Computed values

When rhombohedral Cu<sub>3</sub>K<sub>2</sub>RbP<sub>2</sub> (R-3m, rhombohedral) is calculated with PBEsol, the bulk modulus B is 30 GPa.

We ran PBEsol on orthorhombic Sb<sub>5</sub>GaP<sub>5</sub>As (Pmm2, orthorhombic) and found that its near-Fermi-level density of states (DOS, window half-width ≈ 0.4 eV) is 0.384 states/eV per atom.

We ran r2SCAN on orthorhombic Cu<sub>2</sub>GeSe<sub>2</sub>Te (Imm2, orthorhombic) and found that its near-Fermi-level density of states (DOS, window half-width ≈ 0.2 eV) is 0.049 states/eV per atom.

In the lab, AlSb (F-43m) shows a static permittivity of 12.04. We ran PBEsol on wurtzite aluminium antimonide (P6<sub>3</sub>mc, hexagonal) (remark: doubtful) and found that its static dielectric constant ε<sub>0</sub> is 13.0.

When cubic ordered Hf<sub>3</sub>Ge<sub>0.5</sub>Si<sub>0.5</sub> (Pm-3, cubic) is calculated with PBEsol (remark: without LO-TO splitting), the ω<sub>max</sub>(Γ) is 219 cm-1.

When hexagonal TlBa<sub>2</sub>PCl<sub>2</sub> (P-6m2, hexagonal) (-0.75% [1-100] uniaxial strain) is calculated with GW (G₀W₀@LDA), the theoretical E<sub>gap</sub> is 1.42 eV.

We ran PET-MAD-S 1.6 (machine-learned potential) on rhombohedral Pt<sub>2</sub>Ge<sub>3</sub>Se<sub>5</sub> (R-3m, rhombohedral) and found that its minimum optical phonon frequency ω<sub>min</sub> at the Γ point (imaginary modes negative) is -118.3 cm-1.

We ran PET-OMat-S (machine-learned potential) on monoclinic Pt<sub>4</sub>Fe<sub>2</sub>SeS<sub>3</sub> (Cm, monoclinic) (remark: without LO-TO splitting) and found that its ω<sub>max</sub>(Γ) is 386 cm-1.